Calculated properties

PET-MAD-S 1.6 (machine-learned potential) run on PdRuSi₄ (R3̄m), neutral Ru antisite on the Pd site, 24-atom cell, from the pure elements finished: defect formation energy = -0.19 eV
r²SCAN run on VHf₂C₃ (P3̄m1) finished: average DOS within approximately ±0.4 eV of the Fermi level = 0.316 states/eV per atom
TM run on Au₃Ba₄, (101̄1)-oriented slab, about 9 Å thick finished: E_vac − E_F = 2.50 eV
r²SCAN run on Si₃Ge₂Sn (Pmm2), neutral Si antisite on the Sn site (site 1 of 2), 24-atom cell finished: average displacement of first-nearest-neighbor atoms away from the defect site = -0.167 Å, maximum change in position of a host atom = 0.170 Å
r²SCAN run on Al₄Zn₃MgBa₂ (P4̄m2), neutral Ba vacancy, 30-atom cell finished: average displacement of first-nearest-neighbor atoms away from the defect site = -0.059 Å, maximum change in position of a host atom = 0.154 Å
r²SCAN run on majindeite (Mo₃Mg₂O₈) (remark: doubtful: this method may have relaxed the cell to another structure than the given one) finished: lattice parameter a = 5.760 Å, c = 10.32 Å; vs measured: a = 5.763, c = 9.877 Å (293 K, diffraction)
HSE06 run on V2NiAu (P4/mmm), neutral Au vacancy, 32-atom cell finished: average DOS within approximately ±0.4 eV of the Fermi level = 0.650 states/eV per atom
r²SCAN run on Pd₂Pt₃Mg₂ (C2/m), Cu incorporated on the Pt sublattice (next to 3 Mg, 5 Pd and 4 Pt), 1 in 12 finished: average DOS within approximately ±0.4 eV of the Fermi level = 0.531 states/eV per atom
rVV10 run on ordered Hf₀.₅Ti₀.₅Te₂ (P2/m), In incorporated on the Hf sublattice, 1 in 4 finished: ΔE_sub = 2.29 eV
HSE06 run on Cu₄AgDy (F4̄3m) (remark: doubtful: the cells may be in different spin or electronic states, so their differences needn't come from the stated change) finished: average DOS within approximately ±0.4 eV of the Fermi level = 0.751 states/eV per atom, spin polarization P close to the Fermi level = -44.37 %, max. atomic spin moment m_s = 4.563 μB
HSE06 run on V2TiMoO8 (Cmm2), N substituting for O (site 3 of 4), 1 in 16 (remark: doubtful: it includes the strain energy of another functional's geometry) finished: ΔE_sub = 3.79 eV
MACE-MPA-0 (machine-learned potential) run on Nb₂LaKO₆ (I4̄2m), (1 0 0) surface plane, 11.3 Å film finished: γ_surf = 0.70 J m⁻²
BEEF-vdW run on Ba2LaTaO6 (R-3) finished: calculated widest DOS gap near the Fermi level E_F = 3.852 eV, calculated HOMO-LUMO energy gap ΔE_HL = 3.852 eV
r2SCAN+SOC run on Al₄RuTaTi₂ (Pmm2), neutral Ti antisite on the Ta site, 32-atom cell, from the pure elements (remark: doubtful: it includes the strain energy of another functional's geometry) finished: defect formation energy = -0.46 eV
HSE06 run on wurtzite-derived MoZn₃N₄, Si incorporated on the N sublattice (site 2 of 3), 1 in 16 finished: lattice parameter a = 6.559 Å, b lattice parameter = 5.697 Å, c = 5.418 Å, mean dopant–neighbour distance over the 4 closest atoms = 2.357 Å, relative change in volume per atom = 3.792 %
LDA run on MgHfRh4Zn2 (P4/mmm), neutral Hf vacancy, 32-atom cell, from the pure elements (remark: doubtful: it includes the strain energy of another functional's geometry) finished: defect formation energy = 6.10 eV